First-principles data

According to r2SCAN, Mg₃Hf₂ [No. 166] (remark: metallic, and in good metals electrons carry most of the heat) has a Pugh ratio (K/G) of 2.31, a longitudinal sound velocity of 3.92 km/s, a transverse speed of sound of 2.06 km/s, an average speed of sound of 2.30 km/s, a θ_D of 242 K and a minimum lattice contribution to the thermal conductivity of 0.56 W/mK.

At the r2SCAN level, Y₄Pd₃Ga₁₆ [No. 123] shows a Bader partial charge averaged over Y sites of 1.56 e, a Bader partial charge averaged over Pd sites of -0.91 e and a Bader partial charge averaged over Ga sites of -0.22 e.

At the r2SCAN level, CaLaPt₂ [No. 38] shows a V/N of 24.0 Å3/atom.

At the r2SCAN level, GdMgCu [P-62m] shows a free-carrier plasma frequency of 3.13 eV, an RMS Fermi velocity of 3.28 ×10⁵ m/s, a λ × ρ_0 of 18.0 ×10⁻¹⁶ Ω m², a minimum unscreened plasma frequency of 2.39 eV, a highest plasma frequency ω_p in any direction of 4.24 eV and a ρλ product along the best axis of 10.5 ×10⁻¹⁶ Ω m².

According to r²SCAN + SOC, Cs₂PdClF₃ [No. 38] has a spin splitting ΔE_VB of 1 meV, a valence-band spin-splitting constant of 0.06 eV Å and a conduction band spin-splitting energy of 0.00 meV.

At the r2SCAN level, Ti₄PtC₂ [No. 63] shows a heat of formation of -0.91 eV/atom.

At the r²SCAN+rVV10 level, C₁₃H₁₂O₃ [No. 4] shows an occupation n_2p per C atom of 2.8, a barycentre of the filled part of the C 2p band referenced to the valence band edge E_v of -4.83 eV, an occupation n_1s per H atom of 0.7, a barycentre of the filled part of the H 1s band referenced to the valence band edge E_v of -5.69 eV, an occupation n_2p per O atom of 4.6 and a barycentre of the filled part of the O 2p band referenced to the valence band edge E_v of -4.08 eV.

At the r2SCAN level, Ca2Zn2In [Cmmm] shows a calcium 3d density of states at the Fermi energy per eV per calcium atom of 0.47, a zinc 3d density of states at the Fermi energy per eV per zinc atom of 0.006, an indium 5s density of states at the Fermi energy per eV per indium atom of 0.041 and an indium 5p density of states at the Fermi energy per eV per indium atom of 0.57.

According to r²SCAN+U, Li₂Fe₂NpO₆ [No. 12] has an occupation n_2p per O atom of 4.9 and a barycentre of the filled part of the O 2p band referenced to the valence band edge E_v of -3.82 eV.

At the r2SCAN level, Pd2Au3Ga2 [C2/m] shows a Fermi-level density of states g(E_F) in the presence of SOC of 0.29 per eV per atom.

At the r2SCAN level, Ca6Mg2P [Fm-3m] shows a minimum Ca–P interatomic distance of 2.75 angstrom and a minimum Ca–Mg interatomic distance of 3.84 angstrom.

According to r2SCAN, CsSiB₃O₇ [No. 33] has a V/N of 13.5 Å3/atom. Measurements on it find a volume of 13.35 Å³/atom (293 K, diffraction).

According to r²SCAN+U, NiMn2O4 [Imma] has a calculated E_g of 0.55 eV.

According to r2SCAN, Ba₂(C₃O₃N₃)(OCN) [No. 2] has a pressure coefficient of the band gap dE_g/dP of -16.9 meV/GPa, a calculated change in band gap per unit volumetric strain of 0.72 eV, a calculated logarithmic volume derivative of the minimum direct bandgap of 0.69 eV and a bulk modulus B of 42.8 GPa.

At the r²SCAN+rVV10 level, EuSe [Pm-3m] shows a L* (CIELAB colour) of 57, a CIELAB a* of -4, a CIE 1976 b* coordinate of -6 and a C*_ab of 8.

According to HSE06, Mn₂CrTiTe₆ [No. 146] has a calculated E_g of 0.00 eV.